DFT results

compound; symmetry; case; method; remark; result; measured
TaNbMn; Imma, orthorhombic; AFM stacking of FM (001) layers; r²SCAN; -; "DOS within ~0.4 eV of EF 0.708 states/eV per atom; largest on-site spin moment 1.912 μB"; -
Cu4ZnCdSn2S8; C2, monoclinic; biaxial ε∥ = -1%, (001) plane; PET-OMat-S (machine-learned potential); -; V/N 20.8 Å^3/atom; -
IrCo4; C2/m, monoclinic; uniaxially strained by -2.4% along [100]; GGA-PBEsol; -; theoretical bandgap 0.00 eV; -
VNi6Si; P4/mmm, tetragonal; -; GGA-PBEsol; -; "elastic modulus C33 333.3 GPa; elastic modulus C44 144.8 GPa; Poisson's ratio (Voigt–Reuss–Hill average) 0.298; longitudinal sound velocity vl (polycrystalline) 6.769 km/s; polycrystalline transverse sound velocity 3.633 km/s; θD from the mean sound velocity 550.3 K"; -
SrCa2TeN4; Pmn2_1, orthorhombic; -; vdW-DF2; doubtful; hole effective mass mh* harmonically averaged over directions 2.200 m₀; -
Fe2Pt3Pd7; C2/m, monoclinic; -; mTASK; -; "DOS within ~0.4 eV of EF 0.716 states/eV per atom; spin polarisation near the Fermi level -29.10 %; largest on-site spin moment 3.715 μB"; -
aluminum nitride; Fm-3m, cubic; uniaxially strained by -1% along [110]; MEAM (force field); -; V/N 8.5 Å^3/atom; unstrained AlN (P63mc): volume 10.43 Å³/atom (diffraction)
VNbSe2Te2; P-6m2; -; rev-vdW-DF2; -; V/N 23.4 Å^3/atom; -
Ge7S2Se2Te3; R-3m, rhombohedral; -; MACE-MPA-0 (machine-learned potential); without LO-TO splitting; highest optical phonon frequency at Γ 216 1/cm; -
In7GaP5As3; P3m1; -; r²SCAN; -; theoretical bandgap 0.50 eV; -
SrPdH6; R-3m, rhombohedral; constrained to the SrNiH6 lattice; HSE06+BSE; -; median energy of optical transitions 4.477 eV; -
HgGaCl4; P-1; at 4 GPa; PBEsol+D3(BJ); -; V/N 20.8 Å^3/atom; -
NO2; P-1; -; HSE06+D3; doubtful; average electron effective mass 2.72 m₀; -
BaPdCuGa; R3m, rhombohedral; -; r2SCAN+SOC; -; DOS within ~0.2 eV of EF 0.611 states/eV per atom; -
La2Co2SiGeP2; P2_1/m, monoclinic; nonmagnetic calculation; HISS; doubtful: it includes the strain energy of another functional's geometry; ΔE vs. the FM-initialized calculation 429.6 meV per Co atom; -
Ta2CN; P-3m1; -; GGA-PBEsol; -; theoretical bandgap 0.00 eV; -
NaO; Cmce; -; HSE; -; theoretical bandgap 4.38 eV; -
BaFeSbO6; P312, trigonal; AFM stacking of FM (0001) layers; PBEsol+SOC; doubtful: it includes the strain energy of another functional's geometry; energy relative to the ferromagnetically initialized state -2.65 meV per Fe atom; -
TiCuAg; P6/mmm, hexagonal; -; TM; -; DOS within ~0.4 eV of EF 0.746 states/eV per atom; -
CuAu-ordered Ga2PAs; -; (001) in-plane biaxial strain of +2%, no out-of-plane cell relaxation; GW (G₀W₀@PBE); -; theoretical bandgap 1.26 eV; unstrained Ga2PAs (alloy, F-43m): band gap 2.0 eV (300 K)
BaPtZn3; Pm-3m; -; GGA-PBEsol; without LO-TO splitting; highest optical phonon frequency at Γ 270 1/cm; -
Ni7Sb; P-6m2, hexagonal; -; AM05; -; magnetic moment per atom 0.23 μB per atom; -
Br3F; Cmc2_1, orthorhombic; at a pressure of 2 GPa; r2SCAN+D3(BJ); -; V/N 24.2 Å^3/atom; -
NaSrSbCl6; P312; on the lattice of NaCaSbCl6; MACE-MPA-0+D3(BJ) (machine-learned potential); -; "Hill-averaged shear modulus GH 9.37 GPa; modulus of elasticity (Hill average) 25.17 GPa; elastic modulus C11 40.02 GPa; elastic modulus C12 24.97 GPa; elastic modulus C13 20.10 GPa; elastic modulus C33 33.17 GPa"; -
Sr4Ca2SnGeS8; C2/m, monoclinic; -; PET-OMat-S (machine-learned potential); -; V/N 25.6 Å^3/atom; -
Nb2Sn3Te10; P-3m1, trigonal; -; BEEF-vdW; -; DOS within ~0.4 eV of EF 0.656 states/eV per atom; -
Cs4Au2AsP; Amm2, orthorhombic; uniaxially strained by -0.8% along [100]; HSE; -; "theoretical Eg (direct) 1.488 eV; hole effective mass mh* harmonically averaged over directions 0.927 m₀"; -
CuPtO3; R-3, rhombohedral; -; r²SCAN; -; DOS within ~0.2 eV of EF 0.798 states/eV per atom; -
NdAgSeTe; R-3m, rhombohedral; -; GAM; -; largest on-site spin moment 3.424 μB; -
LaPd6Sb; P4/mmm, tetragonal; -; MACE-MPA-0 (machine-learned potential); -; lowest ω_opt(Γ) (< 0 if imaginary) 54.50 1/cm; -
1T-ZrTe2; P-3m1; +1.6% uniaxial strain along [1-100], other dimensions held; rev-vdW-DF2; -; theoretical bandgap 0.00 eV; -
Ti2Ta2Nb2C3; C2/m, monoclinic; under uniaxial strain of +1.5% in the [100] direction, other dimensions fixed; SevenNet-0 (machine-learned potential); -; "strain energy 2.571 meV/atom; tension-positive uniaxial stress 3.855 GPa"; -